DFT results

Calculations on trigonal ordered Cd₀.₂₅Zn₀.₇₅S (P3m1) with DFT (PBE) yield a hole mass (harmonic mean over directions) of 0.483 m_e.

Calculations on orthorhombic Nb₂CN (Pmmm) (uniaxial strain ∥ [010]: +0.75%) with DFT (PBE) yield a longest distance from C to its first shell of neighbours of 2.233 Å and a mean transverse strain of -0.187 %.

With PET-OMat-S (machine-learned potential), we obtain for monoclinic GeSi₂N₄ (Pm) an energy of formation of -0.8 eV/atom.

Calculations on hcp ruthenium metal (P6₃/mmc) (biaxially strained by -2.4% in the (112̄0) plane) with GFN1-xTB (tight binding) yield a volume of 14 Å³/atom. Measurements on unstrained Ru (P63/mmc) find a volume of 13.55 Å³/atom (diffraction).

With DFT (r2SCAN), we obtain for rhombohedral Na₄HgSb₂ (R3̄m) a hole mass (harmonic mean over directions) of 0.570 m_e.

With DFT (r2SCAN), we obtain for rhombohedral NaMoSO (R3m) (biaxially strained by +1% in the (0001) plane) a density of states within about 0.2 eV of the Fermi level of 0.408 states/eV per atom, a mean Fermi velocity of 4.629 10⁵ m/s, an energy relative to the unstrained cell of 1.820 meV/atom and a mean in-plane stress, positive in tension of 2.100 GPa.

With DFT (PBE), we obtain for monoclinic ordered Pt₂Ge₀.₅Si₀.₅ (C2/m) a density of 15.17 g/cm³, a mean distance to the nearest neighbour of 2.455 Å, a lattice constant a of 15.20 Å, a lattice constant b of 4.047 Å, a lattice constant c of 7.085 Å and a β of the conventional cell of 117.7 °.

With GFN1-xTB (tight binding), we obtain for rhombohedral AgCuCl₂ (R3̄m) a volume of 19 Å³/atom.

With DFT (PBE), we obtain for HgBa2Ca2Cu3O8 (P4/mmm) a volume of 15 Å³/atom.

With DFT (r2SCAN), we obtain for orthorhombic WVC₂ (Pmm2) a density of states within about 0.2 eV of the Fermi level of 0.716 states/eV per atom and a mean Fermi velocity of 3.018 10⁵ m/s.

With PET-OMat-S (machine-learned potential), we obtain for rutile molybdenum dioxide (starting from the P21/c structure) a volume of 12 Å³/atom. In the lab, it shows a volume of 11.02 Å³/atom (diffraction).

Calculations on cubic Mg₂OsH₆ (Fm3̄m) (biaxially strained by -1.5% in the (111) plane) with DFT (PBE) yield a calculated band gap of 3.4 eV.

With AM05, we obtain for an atomically thin sheet of indium monosulfide (InS) (uniaxial strain εxx = -1.2%, x ∥ shortest lattice vector) an ionization energy of 6.3 eV.

Calculations on orthorhombic CuMgPI (Pmm2) (external pressure of 1 GPa) with DFT (r2SCAN) yield a lattice constant a of 3.682 Å, a lattice constant b of 4.293 Å, a lattice constant c of 6.375 Å, a density of 4.049 g/cm³, a mean distance to the nearest neighbour of 2.431 Å and a mean distance from the Mg site to its 2 nearest neighbours of 2.461 Å.

Calculations on monoclinic In₅GaN₃As₃ (Cm) with PET-MAD-S 1.6 (machine-learned potential) yield a shear modulus (Hill average) of 38.81 GPa and a Young's modulus (Hill average) of 101.3 GPa.

Calculations on tetragonal ordered Ca₀.₅Sr₀.₅SnSe₃ (P4/mmm) with SevenNet-l3i5 (machine-learned potential) yield an energy relative to the Imm2 structure of 247.1 meV/atom.

With AM05, we obtain for rhombohedral Al₂NP (R3m) a volume of 15 Å³/atom.

With PBE+D3(BJ), we obtain for trigonal ordered ZrS₀.₅Se₁.₅ (P3̄m1) (remark: without LO-TO splitting) a top optical phonon of 320 cm-1.

With HSE06@PBE, we obtain for an atomically thin sheet of tin(II) sulfide (SnS) (both in-plane lattice constants changed by +1.5%) an ionization energy of 4.8 eV.

Calculations on wurtzite cadmium selenide with AM05 yield a shear modulus (Hill average) of 15.20 GPa, a Young's modulus (Hill average) of 41.35 GPa, an elastic constant C11 of 71.73 GPa, an elastic constant C12 of 41.41 GPa and an elastic constant C13 of 34.73 GPa. In the lab, CdSe (P63mc) shows a shear modulus of 15 GPa (polycrystal, 298 K), a Young's modulus of 41 GPa (polycrystal, 298 K), a C11 of 74.9 GPa (single crystal, 300 K), a C12 of 45.2 GPa (single crystal, 298 K) and a C13 of 39.3 GPa (at room temperature, on a single crystal).

With PET-OMat-S+D3(BJ) (machine-learned potential), we obtain for ZnIn2S4 (P63mc) (-3% uniaxial strain along [1-100]) a lowest optical phonon at the zone centre (negative if imaginary) of 12.41 cm⁻¹.

Calculations on cubic MgCr₂Se₄ (Fd3̄m) with DFT (PBE) yield a volume of 22 Å³/atom.

With GFN1-xTB (tight binding), we obtain for trigonal ordered WS₁.₇₅Se₀.₂₅ (P3m1) (biaxially strained by +0.5% in the (0001) plane) a hole mass (harmonic mean over directions) of 0.734 m_e, an energy relative to the unstrained cell of 0.623 meV/atom and a mean in-plane stress, positive in tension of 1.153 GPa.

Calculations on monoclinic ordered InSe₀.₅S₀.₅ (Pm) (biaxially strained by +2.4% in the (001) plane) with PBE+D3(BJ) yield a longest distance from S to its first shell of neighbours of 2.577 Å and a strain normal to the (001) plane of -2.000 %.